Computed values

AuInSn in F4̄3m
functional: LDA
density of states within about 0.2 eV of the Fermi energy: 0.332 states/eV per atom
mean Fermi speed: 10.84 10⁵ m/s

RhPt₂Cd in C2/m
functional: r2SCAN
density of states within about 0.4 eV of the Fermi energy: 0.796 states/eV per atom
maximum phonon frequency at Γ (simulation cell): 213.8 cm-1

CoCu₂In in P4/mmm
functional: SCAN
remark: doubtful: the run may have ended in a false, metastable or unconverged electronic or spin state
density of states within about 0.2 eV of the Fermi energy: 0.420 states/eV per atom
mean Fermi speed: 3.857 10⁵ m/s

MgNb₂O₆ (magnesium metaniobate) in Amm2
functional: HSE06+BSE
binding energy of the first direct exciton: 2.086 eV
lowest optically allowed excitonic transition energy: 3.128 eV
refractive index n at 589 nm with electron-hole interaction: 1.853

MAX-phase niobium gallium carbide
functional: PET-OMAD-S (machine-learned potential)
volume: 14.2 Å^3/atom

Nb3Cu2 in I4/mmm
functional: MS1
density of states within about 0.4 eV of the Fermi energy: 0.582 states/eV per atom

AgH4MoNSe4 in I-4, on the lattice of AgH4MoNS4
functional: r²SCAN+D3(BJ)
remark: without LO-TO splitting
highest Γ-point phonon frequency: 3351 cm-1

TlGaSSe in C2/m, uniaxially strained by -1.5% along [100]
functional: HSE06
computed band gap: 0.89 eV

Ba3CaSe4 in Cmmm
functional: PET-OMat-S+D3(BJ) (machine-learned potential)
bulk modulus K: 41 GPa

Pd₂AgAu in P2/m
functional: r2SCAN
cell length a: 4.894 Å
cell length b: 2.832 Å
c-axis lattice parameter: 4.920 Å
crystallographic density Dx: 13.38 g cm⁻³
⟨dNN⟩: 2.827 Å
angle between the a and c axes of the conventional cell: 109.6 °

NaCuC₂ in P4/mmm, (110) in-plane biaxial strain of +1%
functional: r²SCAN+D4
remark: doubtful
static dielectric constant ε0: 6.4

La₂Y₂PSbBi₂ in P2/m
functional: PET-MAD-S 1.6 (machine-learned potential)
bulk modulus K: 52 GPa

Ba₂SrCaTe₄ in P2/m
functional: revTPSS
computed smallest valence-to-conduction band gap at the same k-point: 1.615 eV

NbB₄ in P6₃/mmc
functional: LDA
density of states within about 0.2 eV of the Fermi energy: 0.304 states/eV per atom

KTaO₃ (potassium metatantalate) in Cmmm
functional: r2SCAN
ΔHf: -2.91 eV atom⁻¹
measured: KTaO3 (perovskite, Pm-3m): formation enthalpy = -1408 kJ/mol, or -2.919 eV/atom (powder, calorimetry)

SiSn in Pmma
functional: HSE06
computed smallest valence-to-conduction band gap at the same k-point: 0.273 eV

Y₂BiO₂ in I4/mmm, +4.5% [100] uniaxial strain, lateral dimensions fixed
functional: HSE06
lowest ω_opt(Γ) (< 0 if imaginary): 47.89 cm-1

NbWS3Te in P3m1
functional: HSE06+D3(BJ)
single-crystal elastic constant C33: 102.2 GPa
single-crystal elastic constant C44: 18.73 GPa
Hill-averaged Poisson ratio: 0.240

ZrTiS₄ in P3̄m1, (0001) in-plane biaxial strain of -2.25%
functional: rev-vdW-DF2
E_strain: 11.25 meV atom⁻¹
⟨σ∥⟩ (tension positive): -3.981 GPa

Pd₄Se in P4̄2₁c
functional: PET-OMat-S (machine-learned potential)
remark: without LO-TO splitting
highest Γ-point phonon frequency: 218 cm-1

ScIn4N5 in I-4m2
functional: PET-OMat-S+D3(BJ) (machine-learned potential)
lowest ω_opt(Γ) (< 0 if imaginary): 73.25 cm-1
orientation-averaged phonon thermal conductivity at room temperature: 49.49 W/m·K
phonon thermal conductivity κph in the plane normal to c at room temperature: 59.86 W/m·K
directionally averaged lattice thermal conductivity at room temperature without isotope scattering: 49.82 W/m·K

Ga₃AlP₂Sb₂ in P3m1
functional: r²SCAN+SOC
volume: 24.4 Å^3/atom

CdSn₃S₄ in P4/mmm
functional: HSE06
bulk modulus K: 58 GPa

wurtzite indium mononitride, applied [11̄00]–[112̄0] shear of +3.6%
functional: PET-OMAD-S+D3(BJ) (machine-learned potential)
E_strain: 2.912 meV atom⁻¹
shear stress component: 1.709 GPa

Sn₂STe in Pmn2₁
functional: r²SCAN+rVV10
cell length a: 4.180 Å
cell length b: 11.63 Å
c-axis lattice parameter: 4.723 Å
crystallographic density Dx: 5.745 g cm⁻³
⟨dNN⟩: 2.766 Å
avg. distance from Te to its 3 NNs: 2.946 Å

ZnGa₄P₄S in R3m
functional: r2SCAN
mh* (harmonic average over directions): 0.281 m_0

Li₅TaO₅ in C2/m
functional: HSE06
volume: 9.7 Å^3/atom

Pb₃O₄ (trilead tetraoxide) in Pbam
functional: PBEsol
static dielectric constant ε0: 26.7
measured: Pb3O4 (P42/mbc): static permittivity = 17.8

Pd₃PtAg₂S₆ in P3̄m1
functional: r2SCAN
remark: without LO-TO splitting
highest Γ-point phonon frequency: 339 cm-1

Mg₂Zn₂S₃Te in R3m
functional: r²SCAN+rVV10
computed band gap: 0.74 eV

Sn₂TeS₆ in P3̄1m
functional: HSE06+D3(BJ)
single-crystal elastic constant C33: 37.82 GPa
single-crystal elastic constant C44: 12.96 GPa
Hill-averaged Poisson ratio: 0.255

RhCuAg4 in Pmmm
functional: PBEsol
density of states within about 0.2 eV of the Fermi energy: 0.600 states/eV per atom
spin polarization P close to the Fermi level: -24.19 %
shear modulus (VRH average): 41.67 GPa
VRH Young's modulus: 114.1 GPa
largest atomic spin magnetic moment: 0.411 μ_B
Hill-averaged Poisson ratio: 0.369